First-principles data

Within r²SCAN, VFeRbO4 in I-4, no. 82 is found to have a mean atomic volume of 18.2 Å³/atom.
Measurements on NaMgH3 (Pnma) find a volume of 11.38 Å³/atom (diffraction). NaMgH3 in R-3c was studied in r²SCAN, where its mean atomic volume equals 11.0 Å³/atom.
KIr2O6 in P-31m was studied in r²SCAN, where its maximum on-site magnetic moment equals 0.19 μB, its μ0M equals 0.00 T, its abs((N_↑ − N_↓)/(N_↑ + N_↓)) at EF equals 0.0 % and its FM stabilisation energy against the most favourable competing order equals -1 meV per magnetic atom.
Within r²SCAN, Ga3PdMn5 in P-1, no. 2 (remark: the magnetic order is undecided) is found to have a maximum on-site magnetic moment of 3.86 μB, a μ0M of 0.06 T, an abs((N_↑ − N_↓)/(N_↑ + N_↓)) at EF of 10 % and a FM stabilisation energy against the most favourable competing order of -46 meV per magnetic atom.
Within r2SCAN0, BeCO3 (beryllium carbonate) in Aem2, no. 39 is found to have a magnetic moment of 0.00 μB per atom.
RuP4H4 in C2/m, no. 12 was studied in r²SCAN, where its magnetic moment equals 0.00 μB per atom.
Within r²SCAN, Mn3Ti3BP2 in P-62m, no. 189 is found to have a magnetic moment of 0.00 μB per atom.
Within r2SCAN+U+rVV10, HfCoCl6 in P-31c, no. 163 is found to have an E_form of -1.70 eV/atom.
Within HSE, CaHI (calcium hydride iodide) in P4/nmm, no. 129 is found to have a theoretical direct gap Eg^dir of 4.69 eV.
Within r²SCAN, SrBiF6 in Cmme is found to have a mean atomic volume of 15.0 Å³/atom.
ScCrO3 (scandium chromite) in Pnma, no. 62 was studied in r2SCAN+rVV10, where its largest altermagnetic band splitting equals 0.16 eV, its average altermagnetic spin splitting equals 0.018 eV and its stabilization energy of the best altermagnetic state over the best non-altermagnetic state equals 1.1 meV per magnetic atom.
Within r²SCAN, Th3Mn4YN8 in P4/mmm, no. 123 is found to have an E_form of -1.38 eV/atom.
LuAuO2 in P63/mmc was studied in r2SCANh, where its E_form equals -2.43 eV/atom.
Nd2O2Te (neodymium oxytelluride) in I4/mmm, no. 139 was studied in r²SCAN (remark: 4f levels left out), where its theoretical band gap Eg equals 1.98 eV.
Measurements on LiFeAsO5H (P-1) find a volume of 10.33 Å³/atom (120 K, diffraction). Within r2SCAN+U+rVV10, LiFeAsO5H in P-1, no. 2 is found to have a mean atomic volume of 10.3 Å³/atom.
Cs2Pt in Pnma was studied in GGA-PBE, where its mean atomic volume equals 42.0 Å³/atom.
Within r²SCAN, HfEuO3 in Pnma, no. 62 is found to have a magnetic moment of 0.00 μB per atom.
Within r2SCAN+U, Y2Cr3O12 (yttrium chromate(VI)) in P-4, no. 81 (treated as non-magnetic) is found to have a theoretical direct gap Eg^dir of 2.61 eV.
ZrScLiO4 in Pmn2_1, no. 31 was studied in r²SCAN, where its magnetic moment equals 0.00 μB per atom.
Within HSE, Ba2Lu2Hf2O9 in P3 is found to have a magnetic moment of 0.00 μB per atom.
Within r²SCAN, OsMg3Sm2 in P4/mmm, no. 123 (remark: 4f moments left out) is found to have a magnetic moment of 0.00 μB per atom.
Li5BO4 in Pmmn was studied in r2SCAN+rVV10, where its density ρ equals 2.31 g cm⁻³, its formation energy with respect to competing phases equals 47 meV/atom and its cohesive energy equals 4.85 eV/atom.
CdGeN2 in I-42d was studied in DD-RSH-CAM with spin-orbit coupling, where its theoretical band gap Eg equals 2.43 eV.
Ir2O5B in C2/c, no. 15 was studied in GGA-PBEsol, where its E_form equals -1.21 eV/atom.